DFT results

NiCu4Be4 in I4/mmm, No. 139 was studied in a learned potential, on a structure that the potential relaxed and DFT didn't, where its volume by a learned potential, on a structure that it relaxed and DFT didn't equals 9.75 Å³ per atom, its formation energy by a learned potential, on a structure that it relaxed and DFT didn't equals -0.080 eV per atom and its energy above rivals by a learned potential, on a structure that it relaxed and DFT didn't equals 74 meV per atom.

Within a learned potential, on a structure that the potential relaxed and DFT didn't, Mg2Ga2C5N10 in P1, No. 1 is found to have a volume by a learned potential, on a structure that it relaxed and DFT didn't of 13.13 Å³ per atom, a formation energy by a learned potential, on a structure that it relaxed and DFT didn't of -0.237 eV per atom and an energy above rivals by a learned potential, on a structure that it relaxed and DFT didn't of 202 meV per atom.

Within a learned potential, on a structure that the potential relaxed and DFT didn't, K3PtIn in P-6m2, No. 187 is found to have a volume by a learned potential, on a structure that it relaxed and DFT didn't of 44.95 Å³ per atom, a formation energy by a learned potential, on a structure that it relaxed and DFT didn't of -0.109 eV per atom and an energy above rivals by a learned potential, on a structure that it relaxed and DFT didn't of 103 meV per atom.

Within a learned potential, on a structure that the potential relaxed and DFT didn't, Tl2S in P6_3/mmc, No. 194 is found to have a volume by a learned potential, on a structure that it relaxed and DFT didn't of 28.86 Å³ per atom, a formation energy by a learned potential, on a structure that it relaxed and DFT didn't of -0.300 eV per atom and an energy above rivals by a learned potential, on a structure that it relaxed and DFT didn't of 19 meV per atom. In experiments on Tl2S (R3), the volume is 28.91 Å³/atom (diffraction). In experiments on Tl2S (anti-CdI2 type), the formation enthalpy is -97 kJ/mol.

Ba2MgB3C3O9N3 in R3, No. 146 was studied in a learned potential, on a structure that the potential relaxed and DFT didn't, where its volume by a learned potential, on a structure that it relaxed and DFT didn't equals 11.17 Å³ per atom, its formation energy by a learned potential, on a structure that it relaxed and DFT didn't equals -2.164 eV per atom and its energy above rivals by a learned potential, on a structure that it relaxed and DFT didn't equals 36 meV per atom.

Bi7Pt10O24 in P1, No. 1 was studied in a learned potential, on a structure that the potential relaxed and DFT didn't, where its volume by a learned potential, on a structure that it relaxed and DFT didn't equals 12.85 Å³ per atom, its formation energy by a learned potential, on a structure that it relaxed and DFT didn't equals -0.789 eV per atom and its energy above rivals by a learned potential, on a structure that it relaxed and DFT didn't equals 64 meV per atom.

Tl4MgSe3 in I4/mcm was studied in a learned potential, on a structure that the potential relaxed and DFT didn't, where its volume by a learned potential, on a structure that it relaxed and DFT didn't equals 26.42 Å³ per atom, its formation energy by a learned potential, on a structure that it relaxed and DFT didn't equals -0.495 eV per atom and its energy above rivals by a learned potential, on a structure that it relaxed and DFT didn't equals 136 meV per atom.

Within a learned potential, on a structure that the potential relaxed and DFT didn't, ZrNb2N in I4/mmm, No. 139 is found to have a volume by a learned potential, on a structure that it relaxed and DFT didn't of 15.44 Å³ per atom, a formation energy by a learned potential, on a structure that it relaxed and DFT didn't of -0.900 eV per atom and an energy above rivals by a learned potential, on a structure that it relaxed and DFT didn't of 56 meV per atom.

Rb4Bi4O11F in Pmmm, No. 47 was studied in a learned potential, on a structure that the potential relaxed and DFT didn't, where its volume by a learned potential, on a structure that it relaxed and DFT didn't equals 15.05 Å³ per atom, its formation energy by a learned potential, on a structure that it relaxed and DFT didn't equals -1.265 eV per atom and its energy above rivals by a learned potential, on a structure that it relaxed and DFT didn't equals 108 meV per atom.

Within a learned potential, on a structure that the potential relaxed and DFT didn't, Ta2OF4 in Im-3m is found to have a volume by a learned potential, on a structure that it relaxed and DFT didn't of 12.29 Å³ per atom, a formation energy by a learned potential, on a structure that it relaxed and DFT didn't of -2.648 eV per atom and an energy above rivals by a learned potential, on a structure that it relaxed and DFT didn't of 292 meV per atom.

Within a learned potential, on a structure that the potential relaxed and DFT didn't, FeSb3O6F6 in R-3m is found to have a volume by a learned potential, on a structure that it relaxed and DFT didn't of 17.01 Å³ per atom, a formation energy by a learned potential, on a structure that it relaxed and DFT didn't of -1.900 eV per atom and an energy above rivals by a learned potential, on a structure that it relaxed and DFT didn't of 78 meV per atom.

Ir2Sn3 in P-3m1, No. 164 was studied in a learned potential, on a structure that the potential relaxed and DFT didn't, where its volume by a learned potential, on a structure that it relaxed and DFT didn't equals 19.44 Å³ per atom, its formation energy by a learned potential, on a structure that it relaxed and DFT didn't equals -0.170 eV per atom and its energy above rivals by a learned potential, on a structure that it relaxed and DFT didn't equals 147 meV per atom.

Within a learned potential, on a structure that the potential relaxed and DFT didn't, CsTi2SbO6 in R3, No. 146 is found to have a volume by a learned potential, on a structure that it relaxed and DFT didn't of 17.16 Å³ per atom, a formation energy by a learned potential, on a structure that it relaxed and DFT didn't of -2.638 eV per atom and an energy above rivals by a learned potential, on a structure that it relaxed and DFT didn't of 40 meV per atom.

Within a learned potential, on a structure that the potential relaxed and DFT didn't, Mg4Ti2Ta3N9 in R-3m, No. 166 is found to have a volume by a learned potential, on a structure that it relaxed and DFT didn't of 10.06 Å³ per atom, a formation energy by a learned potential, on a structure that it relaxed and DFT didn't of -1.334 eV per atom and an energy above rivals by a learned potential, on a structure that it relaxed and DFT didn't of 49 meV per atom.

Within a learned potential, on a structure that the potential relaxed and DFT didn't, Ca3H3S in P3m1, No. 156 is found to have a volume by a learned potential, on a structure that it relaxed and DFT didn't of 18.13 Å³ per atom, a formation energy by a learned potential, on a structure that it relaxed and DFT didn't of -0.892 eV per atom and an energy above rivals by a learned potential, on a structure that it relaxed and DFT didn't of 223 meV per atom.

Within a learned potential, on a structure that the potential relaxed and DFT didn't, CuAu5S4 in I-4, No. 82 is found to have a volume by a learned potential, on a structure that it relaxed and DFT didn't of 23.00 Å³ per atom, a formation energy by a learned potential, on a structure that it relaxed and DFT didn't of 0.152 eV per atom and an energy above rivals by a learned potential, on a structure that it relaxed and DFT didn't of 203 meV per atom.

Ni3PtO7 in P-1, No. 2 was studied in a learned potential, on a structure that the potential relaxed and DFT didn't, where its volume by a learned potential, on a structure that it relaxed and DFT didn't equals 9.44 Å³ per atom, its formation energy by a learned potential, on a structure that it relaxed and DFT didn't equals -0.787 eV per atom and its energy above rivals by a learned potential, on a structure that it relaxed and DFT didn't equals 81 meV per atom.

Within a learned potential, on a structure that the potential relaxed and DFT didn't, Pt5InGe2 in I4/mcm, No. 140 is found to have a volume by a learned potential, on a structure that it relaxed and DFT didn't of 15.57 Å³ per atom, a formation energy by a learned potential, on a structure that it relaxed and DFT didn't of -0.294 eV per atom and an energy above rivals by a learned potential, on a structure that it relaxed and DFT didn't of 150 meV per atom.

ordered Rb0.75Li0.25Cl in R-3c, No. 167 was studied in a learned potential, on a structure that the potential relaxed and DFT didn't, where its volume by a learned potential, on a structure that it relaxed and DFT didn't equals 30.75 Å³ per atom, its formation energy by a learned potential, on a structure that it relaxed and DFT didn't equals -2.202 eV per atom and its energy above rivals by a learned potential, on a structure that it relaxed and DFT didn't equals 22 meV per atom.

Within a learned potential, on a structure that the potential relaxed and DFT didn't, BNOF6 in P1, No. 1 is found to have a volume by a learned potential, on a structure that it relaxed and DFT didn't of 11.97 Å³ per atom, a formation energy by a learned potential, on a structure that it relaxed and DFT didn't of -1.603 eV per atom and an energy above rivals by a learned potential, on a structure that it relaxed and DFT didn't of 70 meV per atom.

Within a learned potential, on a structure that the potential relaxed and DFT didn't, Sr2Te5Br2 in Cmcm, No. 63 is found to have a volume by a learned potential, on a structure that it relaxed and DFT didn't of 30.96 Å³ per atom, a formation energy by a learned potential, on a structure that it relaxed and DFT didn't of -1.201 eV per atom and an energy above rivals by a learned potential, on a structure that it relaxed and DFT didn't of 68 meV per atom.

Within a learned potential, on a structure that the potential relaxed and DFT didn't, SnGeO4 in P2/c is found to have a volume by a learned potential, on a structure that it relaxed and DFT didn't of 10.22 Å³ per atom, a formation energy by a learned potential, on a structure that it relaxed and DFT didn't of -1.967 eV per atom and an energy above rivals by a learned potential, on a structure that it relaxed and DFT didn't of 36 meV per atom.

Within a learned potential, on a structure that the potential relaxed and DFT didn't, Na4Bi2O in P2/m is found to have a volume by a learned potential, on a structure that it relaxed and DFT didn't of 22.55 Å³ per atom, a formation energy by a learned potential, on a structure that it relaxed and DFT didn't of -0.798 eV per atom and an energy above rivals by a learned potential, on a structure that it relaxed and DFT didn't of 29 meV per atom.

TbMgB4 in Cmmm, No. 65 was studied in a learned potential, on a structure that the potential relaxed and DFT didn't, where its volume by a learned potential, on a structure that it relaxed and DFT didn't equals 10.75 Å³ per atom, its formation energy by a learned potential, on a structure that it relaxed and DFT didn't equals -0.433 eV per atom and its energy above rivals by a learned potential, on a structure that it relaxed and DFT didn't equals 84 meV per atom.

Within a learned potential, on a structure that the potential relaxed and DFT didn't, BaSr4Ti8Sn3O24 in Pmm2, No. 25 is found to have a volume by a learned potential, on a structure that it relaxed and DFT didn't of 12.35 Å³ per atom, a formation energy by a learned potential, on a structure that it relaxed and DFT didn't of -3.094 eV per atom and an energy above rivals by a learned potential, on a structure that it relaxed and DFT didn't of 38 meV per atom.

CrRuB8 in P2/m was studied in a learned potential, on a structure that the potential relaxed and DFT didn't, where its volume by a learned potential, on a structure that it relaxed and DFT didn't equals 7.70 Å³ per atom, its formation energy by a learned potential, on a structure that it relaxed and DFT didn't equals -0.123 eV per atom and its energy above rivals by a learned potential, on a structure that it relaxed and DFT didn't equals 87 meV per atom.

NbVC2 in R-3m, No. 166 was studied in a learned potential, on a structure that the potential relaxed and DFT didn't, where its volume by a learned potential, on a structure that it relaxed and DFT didn't equals 10.01 Å³ per atom, its formation energy by a learned potential, on a structure that it relaxed and DFT didn't equals -0.538 eV per atom and its energy above rivals by a learned potential, on a structure that it relaxed and DFT didn't equals 72 meV per atom.

Within a learned potential, on a structure that the potential relaxed and DFT didn't, RhAgP8 in P-1, No. 2 is found to have a volume by a learned potential, on a structure that it relaxed and DFT didn't of 16.89 Å³ per atom, a formation energy by a learned potential, on a structure that it relaxed and DFT didn't of -0.181 eV per atom and an energy above rivals by a learned potential, on a structure that it relaxed and DFT didn't of 85 meV per atom.

Within a learned potential, on a structure that the potential relaxed and DFT didn't, V2Ru2BeGe4As4 in Cmce, No. 64 is found to have a volume by a learned potential, on a structure that it relaxed and DFT didn't of 15.81 Å³ per atom, a formation energy by a learned potential, on a structure that it relaxed and DFT didn't of -0.036 eV per atom and an energy above rivals by a learned potential, on a structure that it relaxed and DFT didn't of 378 meV per atom.

Ca2CuSiS in P63/mmc was studied in a learned potential, on a structure that the potential relaxed and DFT didn't, where its volume by a learned potential, on a structure that it relaxed and DFT didn't equals 21.25 Å³ per atom, its formation energy by a learned potential, on a structure that it relaxed and DFT didn't equals -1.171 eV per atom and its energy above rivals by a learned potential, on a structure that it relaxed and DFT didn't equals 43 meV per atom.

K3Na4Te2 in Pmmn was studied in a learned potential, on a structure that the potential relaxed and DFT didn't, where its volume by a learned potential, on a structure that it relaxed and DFT didn't equals 44.34 Å³ per atom, its formation energy by a learned potential, on a structure that it relaxed and DFT didn't equals -0.695 eV per atom and its energy above rivals by a learned potential, on a structure that it relaxed and DFT didn't equals 95 meV per atom.

Within a learned potential, on a structure that the potential relaxed and DFT didn't, Y3Zr2In3 in P63/mcm is found to have a volume by a learned potential, on a structure that it relaxed and DFT didn't of 25.73 Å³ per atom, a formation energy by a learned potential, on a structure that it relaxed and DFT didn't of -0.441 eV per atom and an energy above rivals by a learned potential, on a structure that it relaxed and DFT didn't of 39 meV per atom.